DFT results

Crystal & Space group & System & Method & Remark & Result & experiment \\
\hline
(0001)-oriented Hf₃Pd₃Al₂ surface & P6₃/mcm & - & r2SCAN & - & work function 4.37 eV & - \\
ZnWO4 & P2/c & - & r2SCAN+U+rVV10 & - & volume 10.8 Å³ per atom & volume = 11.07 Å³/atom (293 K, diffraction) \\
Ti₃MoC₃ & Cmcm & - & r2SCAN & - & density 5.81 g/cm³; energy above competing phases 79 meV/atom; cohesive energy 6.83 eV/atom; states at Fermi level 0.28 per eV per atom & - \\
LiHgPS4 & I-4 & - & HSE06 & - & theoretical least direct gap 3.65 eV & - \\
(131)-oriented Bi₂TeO₆ surface & Cmce & - & r2SCAN+rVV10 & about 1.7 eV less on a face of like energy; the crystal distorts in a learned potential & semilocal electron affinity 4.90 eV; semilocal ionisation energy 6.97 eV & - \\
inverse spinel Zn₂SnO₄ & Imma & H interstitial (Hᵢ) & a hydrogen-like model (on r2SCAN's band mass) & a hydrogen-like estimate & defect's donor level, below the conduction-band bottom 0.03 eV; defect's deepest level, from the nearer band edge 0.03 eV & - \\
Ca₃MgTe₄ & Cmmm & - & HSE06 & - & theoretical band gap 2.22 eV & - \\
KLiTe₂ & Pnma & - & r2SCAN+rVV10 & - & shear modulus 9 GPa; Young's modulus 23 GPa & - \\
Mn₃FeS₆ & P1 & - & r2SCAN+rVV10 & - & largest atomic moment 3.51 μB; magnetisation 0.00 T; lead of parallel spins over the best other order -152 meV per magnetic atom & - \\
SrCa(O2)2 & C2 & - & r2SCAN & - & bulk modulus 86 GPa & - \\
La12Ag3InGe4S28 & P3 & - & r2SCANh & - & density 4.84 g/cm³; energy above competing phases 50 meV/atom & - \\
Pd4CuGaP & P4/mmm & - & r2SCAN & - & shear modulus 49 GPa; Young's modulus 135 GPa & - \\
Cs₂CaF₄ & I4/mmm & - & r2SCAN & - & theoretical band gap 7.04 eV & - \\
Sr₂₂Nb₁₀O₄₇ & P1 & - & HSE06 & - & theoretical band gap 4.46 eV & - \\
(011)-oriented Ge(TeO₃)₂ surface & P2₁/c & - & r2SCAN+rVV10 & - & semilocal electron affinity 2.40 eV; semilocal ionisation energy 6.80 eV & - \\
(102)-oriented KSn₃As₃ surface & Pnma & - & r2SCAN & - & surface energy 0.39 J/m² & - \\
Hg₂Cd₂ZnTe₅ & I-4m2 & - & r2SCAN+rVV10 & - & binding energy of a hydrogen-like donor 3.0 meV; orbital radius of a hydrogen-like donor 163.2 Å; static permittivity that screens a point charge 14.7 & - \\
BiCo2O6 & P-31m & - & PBEsol & - & largest atomic moment 0.51 μB; magnetisation 0.20 T; size of the spin polarisation at Fermi level 52 %; lead of parallel spins over the best other order 16 meV per magnetic atom & - \\
(113)-oriented Ag₈In₃ surface & C2/m & - & r2SCAN & - & surface energy 0.71 J/m² & - \\
Rb₂ZrTe₃ & P2₁/c & - & r2SCAN+rVV10 & - & net magnetic moment 0.00 μB per atom & - \\
MgCd₂S₃ & Cmc2₁ & - & r2SCANh & - & theoretical least direct gap 3.01 eV; theoretical band gap with spin-orbit coupling 2.99 eV; density 3.93 g/cm³; energy above competing phases 8 meV/atom & - \\
ZrTi15N16 & Im-3m & - & r2SCAN & - & density 5.55 g/cm³; energy above competing phases 16 meV/atom; cohesive energy 6.69 eV/atom; states at Fermi level 0.37 per eV per atom & - \\
Mo3C2 & R-3c & interstitial O & r2SCAN & - & binding energy of one added O atom 1.31 eV; volume that one added O atom takes up 3.3 Å³; change of the cell's net moment with one O atom added 0.00 μB & - \\
Ti53GaC27N27 & P1 & - & r2SCAN & - & formation energy -1.46 eV per atom & - \\
Lu3NbO7 & C2221 & - & a search for surface states (r2SCAN) & - & theoretical reach of empty surface states into the gap 0.00 eV; theoretical reach of filled surface states into the gap 0.05 eV; theoretical part of the gap that surface states fill 0.05 eV & - \\
(110)-oriented CdZn₃Se₄ surface & P-43m & - & r2SCAN & - & surface energy 0.39 J/m² & - \\
(110)-oriented YScAl surface & Cmcm & - & r2SCAN+rVV10 & - & work function 3.67 eV & - \\
Cd₄OF₆ & P4₂/nmc & - & TASK & - & theoretical excess of the least direct gap over the band gap in TASK 0.03 eV & - \\
Ba6Mg7F26 & Immm & - & DD-r2SCANH with spin-orbit coupling & - & theoretical band gap 12.61 eV & - \\
MoSb₃C₈N₈H₂₀F₂₄ & P1 & - & r2SCAN+rVV10 & - & formation energy -1.29 eV per atom & - \\
(H₃O)₄PtHfF₁₂ & P-1 & - & r2SCAN+rVV10 & - & density 3.86 g/cm³; energy above competing phases 36 meV/atom; cohesive energy 3.95 eV/atom & - \\
MgNb₂O₆ & C2/m & - & r2SCAN & - & formation energy -2.92 eV per atom & MgNb2O6 (Pbcn): formation enthalpy = -2576 kJ/mol (powder, DSC heat of reaction of MgO with Nb2O5) \\